Computed values

[HSE06+D3] Pd₂OBr₂ (I4₁/amd, No. 141): volume = 20.1 Å³ per atom
[a calculation of effective masses (r²SCAN on HSE06's structure, without spin-orbit coupling)] Cu₂SiSe₃ (Cc, No. 9): energy separation between the VBM and the opposite-spin valence band edge = 0.00 eV, larger of the average electron and hole effective masses in r2SCAN = 0.73 m₀
[r²SCAN+rVV10] NaGaI₄ (Pc, No. 7): volumetric mass density = 4.04 g/cm^3, cohesive energy = 2.50 eV atom⁻¹
[DFT-r2SCAN] Pb₃Sb₂Se₅Br₂ (P-3m1, No. 164): average electron effective mass = 0.23 m₀
[r²SCAN+rVV10] BeThN₂ (R-3m, No. 166): volume = 16.3 Å³ per atom
[DFT-r2SCAN] β′-CuZn: volume = 12.4 Å³ per atom; vs expt.: volume 12.77 Å³/atom (diffraction)
[r²SCAN+rVV10] K2O2 (P63/mmc): ΔHf = -1.18 eV atom⁻¹; vs expt.: K2O2 (Cmce): formation enthalpy -494.1 kJ/mol, or -1.28 eV/atom (298.15 K)
[r²SCAN+rVV10] Rh₂Cu₂Sb (R-3m, No. 166): volumetric mass density = 10.57 g/cm^3, cohesive energy = 4.66 eV atom⁻¹, N(EF) = 0.611 per eV per atom
[r²SCAN+rVV10] RbCuTe (Pmma, No. 51): volumetric mass density = 4.55 g/cm^3, E_compound − E_competing phases = 61 meV atom⁻¹, cohesive energy = 3.12 eV atom⁻¹
[the Bethe-Salpeter equation (on r²SCAN's bands)] CaGeO₃ wollastonite, gap: G0W0: BSE binding energy of the lowest singlet exciton = 0.854 eV, energy of the first bright exciton relative to the lowest singlet exciton = 0.000 meV, energy of the first non-dark singlet exciton relative to the lowest singlet = 0.000 meV, total oscillator strength of the first bright excitonic transition = 0.22 per nm³, lowest bright exciton oscillator strength for optimally polarised light = 0.7 per nm³, exciton singlet–triplet splitting = 233.2 meV
[r²SCAN+rVV10] Ge₃Br₄Cl₂ (P-1, No. 2): theoretical smallest valence-to-conduction band separation at the same k-point = 2.75 eV
[optB86b-vdW] NbW2HSe6 (Cm): volume = 19.2 Å³ per atom
[DFT-HSE06] ZrO(SO₄) (P4/nmm, No. 129): theoretical E_gap = 5.38 eV
[r²SCAN+rVV10 with independent particles and HSE06's gap, at long wavelengths] LiAgSn₂Te₃ (R3m, No. 160), gap: HSE06, wavelength: 589, thickness: 500: zero-frequency IPA refractive index n(0) = 4.51, long-wavelength birefringence in the independent-particle approximation = 0.363
[r²SCAN+D4] SbOBr (C2/m, No. 12): volumetric mass density = 5.00 g/cm^3
[DFT-r2SCAN] Li₂YIn (Fm-3m, No. 225): magnetic moment = 0.00 μB/atom